Calculated properties

Formula	Symmetry	System	Method	Remark	Result	experiment
Sc2Te	#139	biaxially strained by +3% in the (001) plane	DFT-PBEsol	-	density of states N(E) averaged over approximately E_F ± 0.2 eV 1.077 states/eV per atom; strain energy 14.75 meV per atom; mean in-plane stress (negative in compression) 3.306 GPa	-
CuAg2Mg	#139	biaxially strained by +1.2% in the (110) plane	vdW-DF3-opt1	-	density of states N(E) averaged over approximately E_F ± 0.2 eV 0.294 states/eV per atom; average electron speed at the Fermi level 12.15 10⁵ m/s; strain energy 1.657 meV per atom; mean in-plane stress (negative in compression) 1.738 GPa	-
Ag2Au	I4/mmm	+1% biaxial strain in the (001) plane	SCAN	-	density of states N(E) averaged over approximately E_F ± 0.2 eV 0.269 states/eV per atom; average electron speed at the Fermi level 12.07 10⁵ m/s; strain energy 0.967 meV per atom; mean in-plane stress (negative in compression) 0.869 GPa	-
TaNbZnNi	P4mm	-	hybrid DFT (HSE06)	-	density of states N(E) averaged over approximately E_F ± 0.2 eV 0.663 states/eV per atom; average electron speed at the Fermi level 4.168 10⁵ m/s	-
RuMo2	#67	in the Mo2Ag lattice	HISS	-	density of states N(E) averaged over approximately E_F ± 0.2 eV 0.536 states/eV per atom	-
LiAg9	#123	-	DFT (r2SCAN)	doubtful	density of states N(E) averaged over approximately E_F ± 0.2 eV 0.244 states/eV per atom	-
AlGa3N3Sb	#8	biaxially strained by -2.4% in the (001) plane	r2SCAN+D4	-	density of states N(E) averaged over approximately E_F ± 0.2 eV 0.041 states/eV per atom; strain energy 9.640 meV per atom; mean in-plane stress (negative in compression) -4.584 GPa	-
In2Sn2STe4	#164	-	r2SCAN+rVV10	-	density of states N(E) averaged over approximately E_F ± 0.2 eV 0.086 states/eV per atom	-
tungsten digermanide	#139	-	r2SCAN+SOC	-	density of states N(E) averaged over approximately E_F ± 0.2 eV 0.218 states/eV per atom; average electron speed at the Fermi level 4.495 10⁵ m/s	-
SrAl2SiSn	P3m1	-	N12	-	density of states N(E) averaged over approximately E_F ± 0.2 eV 0.252 states/eV per atom	-
ordered Zr2Ge0.5Si0.5	#97	-	r2SCAN+rVV10	-	density of states N(E) averaged over approximately E_F ± 0.2 eV 0.441 states/eV per atom	-
Al2Mo3Si4	#5	-	DFT-PBEsol	-	density of states N(E) averaged over approximately E_F ± 0.2 eV 0.503 states/eV per atom	-
Zr4CN3	#166	+4.5% shear deformation between [0001] and [1-100]	DFT-PBEsol	-	density of states N(E) averaged over approximately E_F ± 0.2 eV 0.291 states/eV per atom; strain energy 14.32 meV per atom; stress in shear 8.467 GPa	-
Zn3AgLa2	#187	-	DFT-PBEsol	-	density of states N(E) averaged over approximately E_F ± 0.2 eV 0.812 states/eV per atom; Drude plasma energy ħω_p averaged over directions 3.954 eV; free-carrier plasma energy in the ab plane 3.926 eV; orientation-averaged ρλ product 14.03 10⁻¹⁶ Ω m²; basal-plane ρλ 14.69 10⁻¹⁶ Ω m²	-
Pt3Ti2	#12	-	LDA (VWN)	-	density of states N(E) averaged over approximately E_F ± 0.2 eV 0.859 states/eV per atom	-
Mo3Ta	#225	-	DFT (r2SCAN)	-	density of states N(E) averaged over approximately E_F ± 0.2 eV 0.469 states/eV per atom; average electron speed at the Fermi level 7.221 10⁵ m/s	-
CoMnLa2Si6	#38	-2.25% biaxial strain in (001), no Poisson relaxation	DFT-PBEsol	-	density of states N(E) averaged over approximately E_F ± 0.2 eV 0.416 states/eV per atom; strain energy 15.37 meV per atom; mean in-plane stress (negative in compression) -6.891 GPa	-
Ge2SiC	P3m1	-	optPBE-vdW	-	density of states N(E) averaged over approximately E_F ± 0.2 eV 0.175 states/eV per atom	-
β-niobium subnitride	-	-	DFT (LDA)	-	density of states N(E) averaged over approximately E_F ± 0.2 eV 0.384 states/eV per atom	-
In2Pt2Ba	#139	under 3 GPa	HISS	-	density of states N(E) averaged over approximately E_F ± 0.2 eV 0.449 states/eV per atom	-
BaLaZn2Si2	P-3m1	-	AM05	-	density of states N(E) averaged over approximately E_F ± 0.2 eV 0.620 states/eV per atom	-
divanadium hydride	#21	-	SOGGA	-	density of states N(E) averaged over approximately E_F ± 0.2 eV 0.651 states/eV per atom; average electron speed at the Fermi level 3.549 10⁵ m/s; Voigt–Reuss–Hill shear modulus 42.83 GPa; E_Hill 120.1 GPa; Drude plasma energy ħω_p averaged over directions 5.360 eV; orientation-averaged ρλ product 7.388 10⁻¹⁶ Ω m²	-
PdPtAgTa	#119	-	DFT (LDA)	-	density of states N(E) averaged over approximately E_F ± 0.2 eV 0.815 states/eV per atom; average electron speed at the Fermi level 2.713 10⁵ m/s	-
MoSi2-type PdZr2	-	-	BEEF-vdW	-	density of states N(E) averaged over approximately E_F ± 0.2 eV 0.765 states/eV per atom; average electron speed at the Fermi level 3.750 10⁵ m/s	-
YNb2Ge2	I4/mmm	-	HSE12s	-	density of states N(E) averaged over approximately E_F ± 0.2 eV 0.238 states/eV per atom	-
CuRhTe4	#10	-0.8% [100] uniaxial strain	rev-vdW-DF2	-	density of states N(E) averaged over approximately E_F ± 0.2 eV 0.316 states/eV per atom	-
Ag2Al	#139	-	DFT (r2SCAN)	-	density of states N(E) averaged over approximately E_F ± 0.2 eV 0.225 states/eV per atom	-
MgSc2Si2	#127	in the Sc2AlSi2 lattice	hybrid DFT (HSE06)	doubtful	density of states N(E) averaged over approximately E_F ± 0.2 eV 0.296 states/eV per atom	-
PtTa5	#12	biaxially strained by +0.75% in the (100) plane	N12	-	density of states N(E) averaged over approximately E_F ± 0.2 eV 0.681 states/eV per atom; strain energy 1.729 meV per atom; mean in-plane stress (negative in compression) 2.310 GPa	-
In2SnGeTe4	P2/m	-	DFT (LDA)	-	density of states N(E) averaged over approximately E_F ± 0.2 eV 0.425 states/eV per atom	-
fct iron platinum	-	under 3 GPa	DFT-PBEsol	-	density of states N(E) averaged over approximately E_F ± 0.2 eV 0.634 states/eV per atom; average electron speed at the Fermi level 5.199 10⁵ m/s; spin polarization near the Fermi level -32.23 %; largest atomic spin magnetic moment 2.869 μ_B	FePt (P4/mmm): ordered moment 2.8 μB (for Fe, by neutron diffraction, on a bulk sample)
RuAg	Pm-3m	-	DFT-PBEsol	-	density of states N(E) averaged over approximately E_F ± 0.2 eV 1.446 states/eV per atom; average electron speed at the Fermi level 3.748 10⁵ m/s	-